rhombohedral Ca2IO6Tl (R3)
functional: PBEsol
hole mass (harmonic mean over directions): 3.967 m_e
shear modulus (Hill average): 30.06 GPa
Young's modulus (Hill average): 80.09 GPa
elastic constant C11: 132.3 GPa
elastic constant C12: 66.97 GPa

Mn8CN (Fm-3m)
functional: r2SCAN
formation energy: -0.06 eV/atom

tetragonal N4NbTiZr2 (I4/mmm)
functional: SevenNet-0 (machine-learned potential)
lowest optical phonon at the zone centre (negative if imaginary): -79.91 cm⁻¹

monoclinic CGa3GeN3 (Pm), at 3 GPa
functional: BEEF-vdW
calculated band gap: 2.01 eV

cubic AlIn3P4 (P-43m)
functional: PBEsol
remark: doubtful
mean electronic relative permittivity: 10.29
long-wavelength refractive index (mean over directions): 3.208

rhombohedral RaSSrTe (R3m)
functional: r2SCAN
density: 5.329 g/cm³
mean distance to the nearest neighbour: 3.238 Å
lattice constant a: 4.686 Å
lattice constant c: 23.26 Å
mean distance from the Ra site to its 6 nearest neighbours: 3.424 Å

MgZn2WO6 (R3)
functional: PET-OMat-S (machine-learned potential)
remark: without LO-TO splitting
highest zone-center phonon: 775 cm-1

tetragonal AsBiK2Mg2 (P4mm)
functional: PBEsol
remark: without LO-TO splitting
highest zone-center phonon: 269 cm-1

orthorhombic calcium molybdate (Cmcm)
functional: HSE06
calculated band gap: 5.22 eV
observed: CaMoO4 (tetragonal scheelite, I41/a): band gap 4.5 eV (single crystal, optical absorption)

monoclinic Rb2SnTe4Zn2 (C2/m)
functional: r2SCAN
remark: doubtful
electron effective mass: 0.38 m_e

Ce3YO (Pm-3m), at 0.5 GPa
functional: PET-OMat-S (machine-learned potential)
remark: without LO-TO splitting
highest zone-center phonon: 344 cm-1

trigonal C5NbSi3Ta (P3m1), at 4.5 GPa
functional: r2SCAN
change in volume: -2.062 %